How well do first-principles methods describe ErCu4Cd (F-43m)?

Volume. Calculations give 14.96 Å³/atom with r2SCAN and 15.53 Å³/atom with PBE. Experiment gives 15.40 Å³/atom (diffraction).